{"compound": "cubic V4GaS8", "method": "r2SCAN meta-GGA", "remark": "doubtful: the average over energy may be far from the value at the Fermi level itself, and can even change the other way", "N(E) within ~0.4 eV of EF [states/eV per atom]": 0.264, "degree of spin polarisation around EF [%]": -41.01}
{"compound": "Mo2SSe3", "system": "atomically thin sheet, in-plane strain: +0.75%, biaxial", "method": "Stillinger-Weber (force field)", "remark": "without LO-TO splitting", "highest optical phonon frequency at Γ [cm⁻¹]": 468}
{"compound": "cubic ScCl2 (scandium(II) chloride)", "space_group": "Fm-3m", "method": "PET-OMat-S (machine-learned potential)", "formation energy from the elements [eV/atom]": -1.80}
{"compound": "tetragonal MgCuO2", "space_group": "P4/mmm", "method": "PBE+D3(BJ)", "remark": "without LO-TO splitting", "highest optical phonon frequency at Γ [cm⁻¹]": 717}
{"compound": "rhombohedral Mg2GeSiO6", "space_group": "R3", "method": "MACE-MPA-0 (machine-learned potential)", "V/N [Å3/atom]": 9.6}
{"compound": "monoclinic ScNb3", "space_group": "P2/m", "method": "DFT (PBE)", "V/N [Å3/atom]": 19.3}
{"compound": "tetragonal Cr2Ga", "space_group": "I4/mmm", "system": "at the lattice parameters of Cr2Al", "method": "r2SCAN meta-GGA", "remark": "without LO-TO splitting", "highest optical phonon frequency at Γ [cm⁻¹]": 383}
{"compound": "GaInSb2", "space_group": "P3m1", "method": "DFT-LDA", "V/N [Å3/atom]": 30.6}
{"compound": "hexagonal CoPt", "space_group": "P63/mmc", "system": "AFM, alternating (0001) planes", "method": "DFT (PBEsol)", "V/N [Å3/atom]": 13.0, "experiment": "CoPt (P4/mmm): volume 13.34 Å³/atom (diffraction)"}
{"compound": "cubic BaSnO3", "space_group": "Pm-3m", "system": "+2.4% biaxial strain in the (110) plane", "method": "rigid-ion Morse (force field)", "remark": "without LO-TO splitting", "highest optical phonon frequency at Γ [cm⁻¹]": 657, "experiment": "BaSnO3 (cubic perovskite, Pm-3m): highest zone-centre phonon 723 cm⁻¹ (single crystal, LO3 mode, flux-grown, far-IR spectroscopy)"}
{"compound": "tetragonal LaSi2TaO8", "space_group": "I-4m2", "system": "at 7.5 GPa", "method": "r2SCAN meta-GGA", "minimum optical phonon frequency ω_min at the Γ point (imaginary modes negative) [cm⁻¹]": 32.37}
{"compound": "monoclinic TiVSiGe", "space_group": "Pm", "method": "PET-MAD-S 1.6 (machine-learned potential)", "bulk modulus B [GPa]": 132}